{"compound": "In3AlGa2S3Se3", "space_group": "Cm", "method": "PET-MAD-S 1.6+D3(BJ) (machine-learned potential)", "remark": "without LO-TO splitting", "top zone-centre optical mode [cm-1]": 371}
{"compound": "V2TaAsS6", "space_group": "Cm", "method": "PBE+D3(BJ)", "remark": "doubtful: the gap is so narrow that the bands may be crossed or inverted", "calculated band gap [eV]": 0.02}
{"compound": "sulfur (S)", "space_group": "P3_121, no. 152", "method": "LDA", "G_Hill [GPa]": 11.18, "Hill-averaged Young's modulus [GPa]": 28.80, "elastic stiffness constant C11 [GPa]": 20.14, "elastic stiffness constant C12 [GPa]": 9.20, "elastic stiffness constant C13 [GPa]": 21.56, "expt.": "S (Fddd): Young's modulus = 19.4 GPa; S (amorphous, glassy): shear modulus = 2.1 GPa (273 K)"}
{"compound": "BrClCuIn", "space_group": "Amm2, no. 38", "method": "TPSS", "me* [mₑ]": 0.36}
{"compound": "ordered Ge0.5Sn2.5N4", "space_group": "Pm, no. 6", "method": "optB88-vdW", "calculated lowest direct bandgap [eV]": 0.179}
{"compound": "potassium hexabromostannate (K2SnBr6)", "space_group": "P2_1/c, no. 14", "system": "-0.5% equibiaxial strain in (001)", "method": "GGA-PBEsol", "remark": "doubtful", "hole conductivity effective mass (directional harmonic mean) [mₑ]": 3.042}
{"compound": "N3TaTiZr", "space_group": "P3m1, no. 156", "method": "r²SCAN", "mean density of states in a window of roughly ±0.4 eV centred on EF [states/eV per atom]": 0.384}
{"compound": "CaF2-type nickel disilicide", "method": "GGA-PBEsol", "remark": "without LO-TO splitting", "top zone-centre optical mode [cm-1]": 330}
{"compound": "copper(II) selenide (CuSe)", "space_group": "P4/nmm, no. 129", "system": "+2.4% equibiaxial strain in (001)", "method": "PBE+SOC", "mean density of states in a window of roughly ±0.2 eV centred on EF [states/eV per atom]": 0.734}
{"compound": "Co6Cu", "space_group": "Cmcm, no. 63", "method": "LDA", "magnetic moment [μ_B/atom]": 1.35}
{"compound": "CoFe", "space_group": "Pm-3m", "system": "+3% uniaxial strain along [111]", "method": "rSCAN", "remark": "doubtful", "Fermi velocity averaged over the Fermi surface [10⁵ m/s]": 7.345}
{"compound": "ZnB4Ge", "space_group": "Pmmm", "system": "at 9 GPa", "method": "GGA-PBEsol", "longest center-to-vertex distance in the Zn coordination polyhedron [Å]": 2.434, "ΔV/V0 [%]": -5.634}
{"compound": "As2Cl2FeNb", "space_group": "P-6m2, no. 187", "system": "FM state", "method": "GGA-PBEsol", "remark": "doubtful: it includes the strain energy of another functional's geometry", "enthalpy of formation [eV/atom]": -0.51}
{"compound": "orthorhombic platinum monogermanide", "system": "-0.8% equibiaxial strain in (001)", "method": "GGA-PBEsol", "calculated band gap [eV]": 0.00, "expt.": "unstrained PtGe (Pnma): band gap = 0 eV (a metal, no gap)"}
{"compound": "3C-silicon carbide", "space_group": "F-43m, no. 216", "system": "-1.5% axial strain in the [001] direction", "method": "GW (G₀W₀@LDA)", "calculated band gap [eV]": 2.06, "expt.": "unstrained SiC (3C, F-43m): band gap = 2.23 eV (298 K, indirect)"}
{"compound": "GaLiP2Sr", "space_group": "I-4m2, no. 119", "system": "-1% axial strain in the [110] direction", "method": "GGA-PBEsol", "average lateral strain [%]": 0.292}
{"compound": "Cu2S4TaTl", "space_group": "Ama2, no. 40", "system": "(001)-plane biaxial strain: +2.4%, cell clamped out of plane", "method": "GGA-PBEsol", "average nearest-neighbor distance ⟨dNN⟩ [Å]": 2.395, "distance from thallium to the closest atom in its first coordination shell [Å]": 3.061, "longest center-to-vertex distance in the Tl coordination polyhedron [Å]": 3.061}
{"compound": "CdI2-type hafnium diselenide", "system": "(0001)-plane biaxial strain: -1.5%, cell clamped out of plane", "method": "PBE+D3(BJ)", "average nearest-neighbor distance ⟨dNN⟩ [Å]": 2.654, "distance from hafnium to the closest atom in its first coordination shell [Å]": 2.654, "longest center-to-vertex distance in the Hf coordination polyhedron [Å]": 2.654}
{"compound": "cubic cesium cadmium chloride", "system": "(001)-plane biaxial strain: +3%, cell clamped out of plane", "method": "PBE0@PBE", "calculated lowest direct bandgap [eV]": 4.233, "expt.": "unstrained CsCdCl3 (P63/mmc): optical gap = 4.75 eV (optical absorption)"}
{"compound": "GeSi7", "space_group": "Pm", "system": "on the lattice of PbSi7", "method": "GFN1-xTB (tight binding)", "G_Hill [GPa]": 38.66, "Hill-averaged Young's modulus [GPa]": 86.29, "νH": 0.116, "longitudinal sound velocity vl (polycrystalline) [km s⁻¹]": 6.189, "isotropic aggregate VS [km s⁻¹]": 4.079}
{"compound": "CdAuSb", "space_group": "P4/nmm", "method": "WC", "mean density of states in a window of roughly ±0.4 eV centred on EF [states/eV per atom]": 0.299}
{"compound": "GaAlN2", "space_group": "Cm", "method": "r²SCAN", "hole conductivity effective mass (directional harmonic mean) [mₑ]": 0.542}
{"compound": "α-cristobalite-like carbon dioxide", "space_group": "P4_12_12, no. 92", "system": "(001)-plane biaxial strain: -3.6%, cell clamped out of plane", "method": "HSE06@PBE", "calculated lowest direct bandgap [eV]": 9.263}
{"compound": "ordered Ta2.5Nb0.5Sb", "space_group": "P-4m2, no. 115", "system": "(001)-plane biaxial strain: +2%, cell clamped out of plane", "method": "r²SCAN", "average nearest-neighbor distance ⟨dNN⟩ [Å]": 2.738, "distance from antimony to the closest atom in its first coordination shell [Å]": 2.959, "longest center-to-vertex distance in the Sb coordination polyhedron [Å]": 3.008}
{"compound": "SrSnHf2O6", "space_group": "P4/mmm", "method": "LDA", "remark": "doubtful: it includes the strain energy of another functional's geometry", "enthalpy of formation [eV/atom]": -3.16}
{"compound": "quartz (silica)", "space_group": "P3_221, no. 154", "system": "P = 5 GPa", "method": "rev-vdW-DF2", "remark": "doubtful: it includes the strain energy of another functional's geometry", "enthalpy difference with respect to the P6222 structure [meV per atom]": -72.38}
{"compound": "wurtzite germanium carbide", "space_group": "P6_3mc, no. 186", "system": "wurtzite starting geometry", "method": "GFN1-xTB (tight binding)", "calculated band gap [eV]": 2.98}
{"compound": "ordered Ba0.5Sr0.5TiO3", "space_group": "P4mm, no. 99", "system": "(001)-plane biaxial strain: +3%, cell clamped out of plane", "method": "GGA-PBEsol", "lowest zone-center optical phonon frequency (negative if imaginary) [cm-1]": -240.5, "mean high-frequency relative permittivity": 6.316, "isotropically averaged refractive index n(λ → ∞)": 2.513, "birefringence (ne − no)": -0.079, "expt.": "Ba0.5Sr0.5TiO3 (alloy, Pm-3m): electronic permittivity = 5.48 (298 K, square of refractive index, film deposited at 50% OMR, refractive index squared), refractive index = 2.45 (film, at 470 nm, 298 K)"}
{"compound": "ordered KCl0.5Br0.5", "space_group": "R-3m, no. 166", "system": "+1.5% equibiaxial strain in (0001)", "method": "GGA-PBEsol", "lattice constant a [Å]": 4.571, "lattice parameter c [Å]": 21.75, "density [g/cm^3]": 2.450, "average nearest-neighbor distance ⟨dNN⟩ [Å]": 3.177, "distance from bromine to the closest atom in its first coordination shell [Å]": 3.253, "longest center-to-vertex distance in the Br coordination polyhedron [Å]": 3.253}
{"compound": "CuNi", "space_group": "P-6m2, no. 187", "method": "GGA-PBE", "enthalpy of formation [eV/atom]": 0.03}
{"compound": "gallium vanadate (GaVO4)", "space_group": "P3_121, no. 152", "method": "r²SCAN", "maximum local spin moment [μB]": 0.000}
{"compound": "CoFe4", "space_group": "Fmmm, no. 69", "system": "uniaxially strained by +2% along [010], zero transverse strain", "method": "GGA-PBE", "calculated band gap [eV]": 0.00}